Cu2FeGeTe4 (I-42m, tetragonal); r2SCAN meta-GGA; volume per atom: 27 Å³ per atom
TaNb2Os4Ir (Amm2, orthorhombic); r2SCAN meta-GGA; volume per atom: 16 Å³ per atom
Li3VO4 (Pmn21); r2SCAN+U; volume per atom: 10 Å³ per atom [experiment: volume = 10.65 Å³/atom (diffraction)]
wurtzite cadmium selenide; HSEsol; volume per atom: 28 Å³ per atom [experiment: volume = 28.05 Å³/atom (diffraction)]
silver antimony selenide (R-3m, rhombohedral); r2SCAN+rVV10; volume per atom: 23 Å³ per atom
As8P8Te4 (P-1, triclinic); r2SCAN meta-GGA; volume per atom: 30 Å³ per atom
Li2MnTl (Fm-3m, cubic); r2SCAN meta-GGA; volume per atom: 17 Å³ per atom
CeNiSi2 (Cmcm, orthorhombic); r2SCAN meta-GGA; volume per atom: 17 Å³ per atom
rhombohedral potassium iodate; DFT (PBE); volume per atom: 19 Å³ per atom [experiment: KIO3 (P1): volume = 17.76 Å³/atom (diffraction)]
MnPd3H (Pm-3m, cubic); r2SCAN meta-GGA; volume per atom: 12 Å³ per atom
SmRu2 (P6/mmm, hexagonal); DFT (PBE); volume per atom: 22 Å³ per atom [experiment: SmRu2 (Fd-3m): volume = 18.15 Å³/atom (diffraction)]
Ti3CuP2 (Pmc2_1, orthorhombic); r2SCAN meta-GGA; volume per atom: 14 Å³ per atom